First-principles data

Compound, Symmetry, Case, experiment, Method, Volume per atom [Å³ per atom]
ordered In0.5Ga0.5P, "P3m1, trigonal", -, -, LDA, 22
MoO3, Pm-3m, -, MoO3 (Pnma): volume = 12.68 Å³/atom (diffraction), LAK, 14
Pb4Na9, "Cmcm, orthorhombic", -, -, r2SCAN+rVV10, 29
Sn3CuO4, "P4mm, tetragonal", -, -, rev-vdW-DF2, 17
FeSi-type AlPt, -, -, -, PBE, 15
NaSb, "P21/c, monoclinic", uniaxially strained by +3% along [100], unstrained NaSb (P21/c): volume = 29.80 Å³/atom (diffraction), PET-OMat-S (machine-learned potential), 31
HfTaSi2, Immm, -, -, PBE, 17
GaBi5, P-62m, -, -, MACE-MPA-0 (machine-learned potential), 30
ordered Ge0.75Si0.25, "P3m1, trigonal", uniaxially strained by +2.4% along [1-100], -, PET-OMAD-S (machine-learned potential), 22
MoTl2O6, "P-31m, trigonal", -, -, PET-OMat-S (machine-learned potential), 13
HfZrN2, P-6m2, -, -, PET-OMat-S (machine-learned potential), 12
Pb4GeSn3, P2, -, -, r2SCAN, 37
lithium formate monohydrate (LiCH3O3), -, -, -, PBE+D3(BJ), 10
tungsten disilicide (WSi2), "P6/mmm, hexagonal", -, WSi2 (I4/mmm): volume = 13.48 Å³/atom (diffraction), MACE-MPA-0 (machine-learned potential), 14
antifluorite silver telluride, -, -, "Ag2Te (P21/c): volume = 22.58 Å³/atom (295 K, diffraction)", r2SCAN+rVV10, 25
MoSeTe, P63mc, -, -, PET-OMat-S+D3(BJ) (machine-learned potential), 22
ordered GaP0.25As0.75, "Cm, monoclinic", -, -, LAK, 23
Cd2SSe, P3m1, -, -, PBEsol, 26
LaSnAlTiO6, F-43m, -, -, PBE, 12
VTaO5, "Pmm2, orthorhombic", -, VTaO5 (Pnma): volume = 16.19 Å³/atom (diffraction), PBEsol, 13
cubic germanium selenide, -, -, GeSe (Pnma): volume = 22.91 Å³/atom (diffraction), PBE, 23
GaAlSb2, P3m1, -, -, PBEsol+D3(BJ), 28
Ta5P6, "P63/mcm, hexagonal", -, -, PBEsol, 16
wurtzite InN, P63mc, +1.5% uniaxial strain along [0001], unstrained InN (P63mc): volume = 15.39 Å³/atom (diffraction), PET-OMat-S (machine-learned potential), 16
inverse Heusler CoMn2Si, -, -, -, PET-OMat-S (machine-learned potential), 11
ordered CdSe0.8Te0.2, "C2/m, monoclinic", under 0.5 GPa, -, PET-MAD-S 1.6 (machine-learned potential), 24
PtNiSi2, Pmn21, -, -, PBE, 14
In2PAs, R3m, -, -, r2SCAN+D4, 27
Nb8CN7, "C2/m, monoclinic", uniaxially strained by +0.5% along [100], -, r2SCAN, 11
ordered Sn0.5Si0.5O2, "C2, monoclinic", -, -, PBE, 19
NaKO, "F-43m, cubic", under 5 GPa, -, PET-OMAD-S (machine-learned potential), 16
HgZn4S5, R3m, -1% uniaxial strain along [1-100], -, MACE-MPA-0 (machine-learned potential), 21